Simulation summary

crystal	space group	method	volume [Å^3/atom]	experiment
barium zinc fluoride (BaZnF₄)	Cmc2₁, #36	SevenNet-0 (machine-learned potential)	15.8	volume 14.79 Å³/atom (10 K, diffraction)
Na₂Cd₃SeS₃	R3m, #160	PBEsol	25.3	-